Computed values

Compound; Symmetry; Theory; ΔH_f [eV/atom]; observed
TaPdIn; F-43m; r2SCAN; -0.12; -
Mg2NBr; P4/nmm, tetragonal; r2SCAN; -1.06; -
MgFeO(AsO4); C2/c, monoclinic; PBE+U; -1.97; -
scheelite-type YTaO4; -; HSE06; -3.38; YTaO4 (M' monoclinic, P2/c): formation enthalpy = -2067 kJ/mol (powder, 298 K, oxide melt solution calorimetry with literature oxide enthalpies)
ZrVMo; Imma, orthorhombic; PBE; -0.11; -
Ca5Mn4O9; I4/mmm, tetragonal; r2SCAN+U; -2.68; -
Nb5CoRh2; P-4m2; PBE; -0.20; -
PbThF6; Cmme; r2SCAN+rVV10; -3.75; -
Ba3TiS5; I4/mcm, tetragonal; PBE; -1.92; -
NbPb7Se2; P3m1, trigonal; r2SCAN; -0.32; -
TiNbCr4; F-43m, cubic; r2SCAN; 0.09; -
Ac2Fe2O3Se2; I4/mmm, tetragonal; r2SCAN; -2.26; -
Cs3SrCa2Bi3; Pmmn, orthorhombic; r2SCAN+rVV10; -0.91; -
U3O7; Immm, orthorhombic; r2SCAN; -3.40; U3O7 (β): formation enthalpy = -818.4 kcal/mol, or -3.549 eV/atom (298 K, calorimetry)
VI2; Pnnm, orthorhombic; r2SCAN+U+rVV10; -0.69; VI2 (P-3m1): formation enthalpy = -251.5 kJ/mol (298 K)
Li5ReN4; Pmmn, orthorhombic; PBE; -0.68; -
NdOCl; P4/nmm, tetragonal; PBE; -3.03; formation enthalpy = -3.494 eV/atom (298 K)
Lu6Ni2Sn; Immm; r2SCAN; -0.43; -
TlCuMn2Te4; Cmcm, orthorhombic; r2SCAN+rVV10; -0.31; -
AuGa; P63/mmc, hexagonal; r2SCAN; -0.19; -
Zr2FeAl3; Pmna; r2SCAN; -0.52; -
Fe4BeB; P4/mcc, tetragonal; r2SCAN; -0.17; -
Cs5Pb2F9; R32; r2SCAN; -2.74; -
KNdRu4P4; C2/m, monoclinic; r2SCAN; -0.90; -